DFT results

At the MACE-MPA-0 (machine-learned potential) level, Pd3Hg4 [Immm] shows a volume of 18.9 Å³/atom.
At the DFT-r2SCAN level, FeMnSe3 [Cmc21] shows a net moment of 0.66 μB/atom.
At the DFT-r2SCAN level, TaNbN [Cm] (+0.75% biaxial strain in the (001) plane) (remark: doubtful) shows an energy relative to the unstrained cell of 2.097 meV/atom.
According to DFT-r2SCAN, Pb4SnS4Te [I4mm] (-0.5% uniaxial deformation along [100]) has a volume of 28.8 Å³/atom.
According to DFT-r2SCAN, La4Pd3Rh [P-1] (ordering with P1 symmetry, 25% of pairs unlike) has a density of 8.073 g/cm³, a mean distance to the nearest neighbour of 2.958 Å, a lattice constant a of 7.457 Å, a lattice constant b of 7.461 Å and a lattice constant c of 7.952 Å.
At the MS0 level, Mo4Ru3Ni3 [P3m1] shows a theoretical band gap of 0.00 eV.
At the MACE-MPA-0+D3(BJ) (machine-learned potential) level, C4H12Br4FeAs [F-43m] (+3% shear strain between [001] and [110]) shows an energy relative to the unstrained cell of 0.278 meV/atom and a shear stress of 0.185 GPa.
At the DFT (LDA) level, Sb2AsBi [I-42d] shows a theoretical band gap of 0.00 eV.
At the AM05 level, Au4MnSe4 [I-42m] shows a volume of 23.1 Å³/atom.
According to GAM, CsRbIrCl4Br2 [I-4m2] ((001)-plane biaxial strain: +1.2%) has a volume of 32.0 Å³/atom.
At the HLE16 level, Nd2Zr2O7 [C2/m] (constrained to the Gd2Zr2O7 lattice) shows a theoretical band gap of 0.17 eV.
According to DFT-r2SCAN, MgLaPtIn3 [Pmma] ((001)-plane biaxial strain: -1.5%) has a lattice constant a of 8.237 Å, a lattice constant b of 4.334 Å, a lattice constant c of 7.650 Å, a density of 8.547 g/cm³, a mean distance to the nearest neighbour of 2.800 Å and a shortest distance from Mg to its first shell of neighbours of 2.589 Å.
At the DFT-r2SCAN level, YNi4Cd [F-43m] (+1% biaxial strain in the (001) plane) shows a volume of 14.3 Å³/atom.
According to MACE-MPA-0+D3(BJ) (machine-learned potential), HfS5 [Cmcm] (remark: without LO-TO splitting) has a top optical phonon of 524 cm-1.
According to DFT-PBEsol, MgCrF5 [C2/c] (parallel spins) has a theoretical band gap of 1.21 eV.
At the DFT-r2SCAN level, BeCd3Se2Te2 [Pmm2] shows a bulk modulus of 50 GPa.
According to DFT-PBEsol, Sc2CuGa3 [P3m1] has an elastic constant C33 of 147.9 GPa, an elastic constant C44 of 80.29 GPa, a Poisson's ratio (Hill average) of 0.212, a longitudinal speed of sound in a polycrystal of 5.587 km/s, a transverse speed of sound in a polycrystal of 3.378 km/s and an elastic Debye temperature of 434.4 K.
According to HSE06+D3, C6H10Cl4N4Pt [P-1] (at 1.5 GPa) has a volume of 11.6 Å³/atom. When C6H10Cl4N4Pt (P-1) at ambient pressure is measured, the volume is 12.77 Å³/atom (293 K, diffraction).
At the DFT (LDA) level, CaAg6Sn2 [P4/mmm] shows an energy of formation of -0.16 eV/atom.
According to mBEEF, Ag3In [I4/mmm] (-0.8% uniaxial deformation along [001]) has a volume of 18.3 Å³/atom. Experimentally, unstrained Ag3In (Pm-3m) has a volume of 17.79 Å³/atom (diffraction).
At the HLE17 level, MgV2O2F8 [C2/m] shows a theoretical band gap of 3.42 eV.
At the SevenNet-0 (machine-learned potential) level, Al2SnTe [I-42d] (remark: without LO-TO splitting) shows a top optical phonon of 292 cm-1.
At the DFT (LDA) level, Pb3F4Br2 [P-3m1] (remark: without LO-TO splitting) shows a top optical phonon of 323 cm-1.
At the v2-sregTM level, Al2B2P3Sb [R3m] shows a hole mass (harmonic mean over directions) of 0.305 m_e.
According to DFT-r2SCAN, SnGe5Se12 [C2] has a lattice constant a of 12.43 Å, a lattice constant b of 7.414 Å, a lattice constant c of 13.62 Å, a density of 4.244 g/cm³, a mean distance to the nearest neighbour of 2.378 Å and a β of the conventional cell of 116.9 °.
According to MACE-MPA-0+D3(BJ) (machine-learned potential), Li9NTe3 [Pm-3m] has a volume of 16.1 Å³/atom.
According to PET-MAD-S 1.6 (machine-learned potential), Au8Pb2Sb [C2/m] (remark: without LO-TO splitting) has a top optical phonon of 147 cm-1.
According to AM05, Na2AgBiS4 [P-42c] (P-4 order with 67% unlike pairs) (remark: doubtful: the gap is so narrow that the bands may be inverted) has a mean electron mass of 1.42 m_e.
According to GFN1-xTB (tight binding), ordered Ge1.5Si1.5C [Pm] ((001)-plane biaxial strain: +1.5%) has a theoretical band gap of 0.00 eV.
According to DFT-HSE06, NaCaIrH6 [P4/nmm] ((001)-plane biaxial strain: +1.6%) has a theoretical smallest direct gap of 4.784 eV, an energy relative to the unstrained cell of 1.623 meV/atom and a mean in-plane stress, positive in tension of 1.444 GPa.
At the DFT-HSE06 level, K6Fe2O5 [Cm] shows a lattice constant a of 6.885 Å, a lattice constant b of 11.50 Å, a lattice constant c of 6.698 Å, a density of 2.671 g/cm³, a mean distance to the nearest neighbour of 2.235 Å and a β of the conventional cell of 92.55 °.
According to SOGGA11, Co3Cu2In [C2/m] has a net moment of 0.67 μB/atom.